Q: What does r²SCAN give for PdTeI (P42/mmc)?
A: The mean atomic volume is 30.4 Å3/atom.

Q: What does GGA-PBE give for Ba$_7$Se$_2$Cl$_{10}$ (C2/m)?
A: The calculated electronic band gap is 3.57 eV.

Task: estimate the HSE result for MgVS$_2$ (R$\bar{3}$m).
Answer: site magnetic moment (max.) 2.45 μB, spontaneous magnetization 0.00 T and energy of the lowest non-ferromagnetic order relative to the ferromagnetic state -83 meV per magnetic atom

Q: What does GGA-PBE give for MoNCl3 (I4/m)?
A: The calculated electronic band gap is 1.69 eV.

Q: What does GGA-PBE give for CsFe$_2$Zn$_2$As$_3$ (P4mm)?
A: The magnetic moment is 0.00 μB per atom.

Task: estimate the GGA-PBEsol result for GaTaO$_4$ (Cmmm).
Answer: mean atomic volume 10.9 Å3/atom

Task: estimate the GGA-PBE result for Y$_2$NiPtO$_6$ (P2$_1$/c).
Answer: magnetic moment 0.20 μB per atom

Task: estimate the r2SCAN+rVV10 result for Ca$_4$La$_2$CTe$_5$ (P$\bar{3}$m1).
Answer: formation energy -1.58 eV atom⁻¹

Task: estimate the r²SCAN result for TlInS$_2$ (R$\bar{3}$m).
Answer: mean atomic volume 24.2 Å3/atom
As measured, TlInS2 (P63/mmc) has a volume of 23.63 Å³/atom (diffraction).

Q: What does r²SCAN give for Cs$_2$AgAuO$_2$ (C2/m)?
A: The ρ is 5.50 g/cm^3 and the cohesive energy E$_c$ is 3.11 eV atom⁻¹.

Q: What does r²SCAN give for triclinic CsHSO4 (P1, no. 1)?
A: The mean atomic volume is 16.3 Å3/atom.
In the lab, CsHSO4 (P21/c) shows a volume of 16.34 Å³/atom (diffraction).

Q: What does r2SCAN+U+rVV10 give for Rb$_2$LiCrF$_5$ (I4/mmm)?
A: The mean atomic volume is 14.9 Å3/atom.